[DFT-r2SCAN] Sr₂YW₂N₆ (I4/mmm): atomic volume = 14.1 Å³ per atom
[DFT-r2SCAN] WNi₃P₁₂ (R3̄): atomic volume = 15.6 Å³ per atom
[r²SCAN+rVV10] PtTe (P42/mmc): atomic volume = 26.1 Å³ per atom [experimental value: PtTe (P63/mmc): volume = 19.93 Å³/atom (diffraction)]
[DFT-r2SCAN] LaMg2Ni9 (R-3m): atomic volume = 13.4 Å³ per atom
[HSE06+D3] CuIn₄SbF₂₀ (P1̄): atomic volume = 14.6 Å³ per atom
[r²SCAN+U] MnGe2O6 (P42/mnm): atomic volume = 9.3 Å³ per atom
[DFT-r2SCAN] BaSr2AlO4F (I4/mcm): atomic volume = 14.8 Å³ per atom
[DFT-r2SCAN] Li₂La₆Y₂Si₆O₂₄(O₂) (P1̄): atomic volume = 13.0 Å³ per atom
[DFT-r2SCAN] YScN₂ (Pna2₁): atomic volume = 15.3 Å³ per atom
[DFT-r2SCAN] TiGe₂O₆ (Pbcn): atomic volume = 9.6 Å³ per atom
[r²SCAN+rVV10] La2BeB7 (Pnma): atomic volume = 11.9 Å³ per atom
[DFT-r2SCAN] Li₂SrO₂ (P3̄m1): atomic volume = 12.0 Å³ per atom
[DFT-r2SCAN] LaNb3O6 (P6322): atomic volume = 13.6 Å³ per atom
[r²SCAN+rVV10] MgGaS₂Cl (R3m): atomic volume = 21.1 Å³ per atom
[DFT-r2SCAN] Lu₃InN₄ (P2/c): atomic volume = 13.3 Å³ per atom
[r²SCAN+rVV10] ZnP2 (P42/ncm): atomic volume = 19.3 Å³ per atom [experimental value: ZnP2 (P43212): volume = 19.82 Å³/atom (diffraction)]
[DFT-PBEsol] Pt₅Cu (I4/mmm): atomic volume = 14.5 Å³ per atom
[DFT-r2SCAN] MoBe₂ (I4/mmm): atomic volume = 10.7 Å³ per atom
[DFT-r2SCAN] CuAu₃ (I4̄3m): atomic volume = 16.2 Å³ per atom [experimental value: CuAu3 (Pm-3m): volume = 15.76 Å³/atom (diffraction)]
[DFT-r2SCAN] Y₂Cu₅Be₂Al₃ (Pmmn): atomic volume = 14.8 Å³ per atom
[DFT-r2SCAN] BeSiB₂ (I4₁/amd): atomic volume = 9.2 Å³ per atom
[r²SCAN+rVV10] K₂NaY₅Bi₄Se₂ (R3̄m): atomic volume = 34.4 Å³ per atom
[DFT-r2SCAN] ScAl₇O₁₂ (R3̄): atomic volume = 8.9 Å³ per atom
[DFT-r2SCAN] Pd30Zn4As (Amm2): atomic volume = 14.9 Å³ per atom
[DFT-r2SCAN] Ca₆PbSiO₂ (Fm3̄m): atomic volume = 21.6 Å³ per atom
[DFT-r2SCAN] GaSnTaO₆ (P4₂nm): atomic volume = 11.3 Å³ per atom
[DFT-r2SCAN] ZnO (F4̄3m): atomic volume = 11.8 Å³ per atom [experimental value: ZnO (P63mc): volume = 11.90 Å³/atom (293 K, diffraction)]
[r²SCAN+rVV10] SnTaS₂ (R3̄m): atomic volume = 20.9 Å³ per atom [experimental value: SnTaS2 (P63/mmc): volume = 20.49 Å³/atom (diffraction)]
[DFT-r2SCAN] Cu₅Sb₄Te₅ (Imm2): atomic volume = 27.9 Å³ per atom
[DFT-HSE06] NdBi2CuO4Cl2 (I-4m2): atomic volume = 18.0 Å³ per atom
[DFT-r2SCAN] Co₂MnN₃ (R3m): atomic volume = 9.4 Å³ per atom
[DFT-r2SCAN] Pd₇SbAs₂ (I4/mmm): atomic volume = 16.6 Å³ per atom